Calculated properties

* TmBi2O4Br in P4/mmm, +1.5% biaxial strain in the (001) plane, other dimensions held: hybrid DFT (HSE06) net magnetization 0.2 μ_B/atom
* V2CoC in R3m: MS2 net magnetization 0.3 μ_B/atom
* LaPdMnGe2 in I-4m2, -1% biaxial strain in the (110) plane: DFT (r2SCAN) net magnetization 0.8 μ_B/atom
* FeCoNi4 in Pmm2: DFT (PBEsol) net magnetization 1.1 μ_B/atom
* Co2Cu2Al in I4/mmm: MS0 net magnetization 0.6 μ_B/atom
* FeIr3 in R-3m: DFT (r2SCAN) (remark: doubtful: two programs disagree under PBEsol) net magnetization 0.9 μ_B/atom
* Y2Fe4SnSi3 in Amm2: DFT (r2SCAN) net magnetization 1.0 μ_B/atom
* Fe6MnPdB4 in Amm2: DFT (PBEsol) net magnetization 1.0 μ_B/atom
* B20 manganese monosilicide in P213, +2.25% biaxial strain in the (001) plane, other dimensions held: v2-sregTM net magnetization 0.9 μ_B/atom [experimental value: unstrained MnSi (cubic B20, P213): saturation moment per atom 0.2 μB (single crystal, SQUID magnetometry)]
* CoPdNi4 in P3m1, +2.4% uniaxial strain along [11-20], other dimensions held: SCAN+rVV10 net magnetization 0.9 μ_B/atom
* ErCu4Zn in F-43m: DFT (LDA) net magnetization 0.4 μ_B/atom
* Ti3Cr2Si2C7 in R3m: DFT (PBEsol) net magnetization 0.2 μ_B/atom
* CrTiSi3C5 in P3m1, +1% biaxial strain in the (0001) plane: hybrid DFT (HSE06) net magnetization 0.2 μ_B/atom
* Heusler FeCo2Ga, +1.5% uniaxial strain along [111]: rSCAN net magnetization 1.3 μ_B/atom [experimental value: unstrained FeCo2Ga (Fm-3m): saturation moment per atom 1.26 μB]
* RuCoAl in Cmcm, +1.6% biaxial strain in the (001) plane, other dimensions held: r2SCAN+rVV10 net magnetization 0.9 μ_B/atom
* BaEu4Sc in P4/mmm: DFT (PBEsol) net magnetization 4.9 μ_B/atom
* MnGaO3 in P63/mmc, on the lattice of NiGaO3: hybrid DFT (HSE06) net magnetization 0.8 μ_B/atom
* SrVNiAs2 in I-4m2: DFT (PBEsol) net magnetization 0.2 μ_B/atom
* Fe2Co in I4/mmm: OFR2 net magnetization 2.4 μ_B/atom
* CuC2N2S2 in P-1: hybrid DFT (HSE06) net magnetization 0.0 μ_B/atom
* InFeNAs in R3m: PBEsol+SOC net magnetization 0.3 μ_B/atom
* Rb2MnI4 in I4/mmm, -0.75% biaxial strain in the (001) plane: r2SCAN+rVV10 net magnetization 0.0 μ_B/atom
* CoNiAgIr in Pmm2: hybrid DFT (HSE06) net magnetization 1.1 μ_B/atom
* Fe5Ir in C2/m: r2SCAN+rVV10 net magnetization 2.4 μ_B/atom
* Rb2VCl3F in Immm: DFT (PBEsol) (remark: not the ground state) net magnetization 0.4 μ_B/atom
* La3FeRu2Co6 in C2/m: HSE12 net magnetization 1.1 μ_B/atom
* BaMnZnF6 in P312: rMS-RPBEl net magnetization 0.6 μ_B/atom
* TiMnPb in P63/mmc: MS-PBEl (remark: doubtful) net magnetization 0.7 μ_B/atom
* V3O4 in I4/mmm, on the lattice of Ti3O4: hybrid DFT (HSE06) (remark: doubtful) net magnetization 0.4 μ_B/atom
* inverse Heusler Fe2CoSi in F-43m, +1.5% biaxial strain in the (001) plane: hybrid DFT (HSE06) (remark: doubtful: the run may have ended in a false, metastable or unconverged electronic or spin state) net magnetization 1.7 μ_B/atom [experimental value: unstrained Fe2CoSi (F-43m): saturation moment per atom 1.3 μB (polycrystal, 1.8 K, SQUID magnetometry)]
* Fe2Co2PtNi in P4/mmm: DFT (r2SCAN) net magnetization 1.8 μ_B/atom
* Sr3Co2O6 in I4/mmm: r2SCAN+rVV10 net magnetization 0.6 μ_B/atom [experimental value: Sr3Co2O6 (R-3c): saturation moment per atom 0.4091 μB (powder, in a saturating field, SQUID magnetometry)]